Computed values

PET-OMat-S (machine-learned potential) run on ordered Ge0.5Si2.5N4 (space group Pm), +1% strain applied along the [010] axis finished: mean atomic volume = 11.0 Å^3/atom
DFT-PBE run on SiGe5N8 (space group Pm), +1.6% uniaxial strain along [010] finished: mean atomic volume = 12.4 Å^3/atom
DFT (LDA) run on cubic PbHfO3 (space group Pm-3m) finished: mean atomic volume = 13.6 Å^3/atom; vs expt.: PbHfO3 (Pbam): volume 14.12 Å³/atom (diffraction)
PET-MAD-S 1.6 (machine-learned potential) run on zinc-blende BP (space group F-43m) finished: mean atomic volume = 11.7 Å^3/atom; vs expt.: volume 11.68 Å³/atom (diffraction)
DFT (LDA) run on Al6TaTi (space group Cmmm) finished: mean atomic volume = 15.2 Å^3/atom
SevenNet-0 (machine-learned potential) run on Sr2BiTaO6 (space group I4/m) finished: mean atomic volume = 15.2 Å^3/atom
rVV10 run on SnGeSb4Te8 (space group R-3m) finished: mean atomic volume = 33.3 Å^3/atom
PET-OMat-S (machine-learned potential) run on PrOI (space group P4/nmm) finished: mean atomic volume = 27.9 Å^3/atom; vs expt.: volume 25.49 Å³/atom (diffraction)
PBE+D3(BJ) run on ScSbSeTe2 (space group P21/m), (001) plane strained biaxially by -3% finished: mean atomic volume = 27.9 Å^3/atom
r²SCAN+D4 run on Ga2In2SSe3 (space group P3m1), +1% strain applied along the [1-100] axis finished: mean atomic volume = 26.4 Å^3/atom
MACE-MPA-0 (machine-learned potential) run on PdNiSi2 (space group Pmc21), +2% biaxial strain in the (100) plane finished: mean atomic volume = 13.5 Å^3/atom
rVV10 run on ordered Sn2.5Ge0.5C2 (space group R3m) finished: mean atomic volume = 19.1 Å^3/atom